Computed values

According to PBEsol, Ca3AsSb in Pm-3m, cubic has a volume of 31.9 Å³/atom. According to PET-OMAD-S (machine-learned potential), MgCd2Zn2Te5 in Imm2, orthorhombic has a volume of 31.5 Å³/atom. According to PET-OMat-S (machine-learned potential), Pd3Nb2Se8 in Pbam has a volume of 24.4 Å³/atom. At the PBE level, Cu3Bi2PS6 in P-3m1, trigonal shows a volume of 18.5 Å³/atom. Experiment gives unstrained Ge2N2O (Cmc21) a volume of 13.68 Å³/atom (diffraction). At the PBE level, Ge2N2O in Imm2, orthorhombic (-1.5% uniaxial deformation along [010]) shows a volume of 14.1 Å³/atom. At the PBEsol level, MgZn3O4 in P3m1, trigonal (under an applied pressure of 6 GPa) shows a volume of 11.4 Å³/atom. According to PET-OMAD-S (machine-learned potential), GaAlAs2 in P3m1, trigonal has a volume of 22.8 Å³/atom. At the r²SCAN level, InGaTe2 in P4/mmm, tetragonal shows a volume of 27.9 Å³/atom.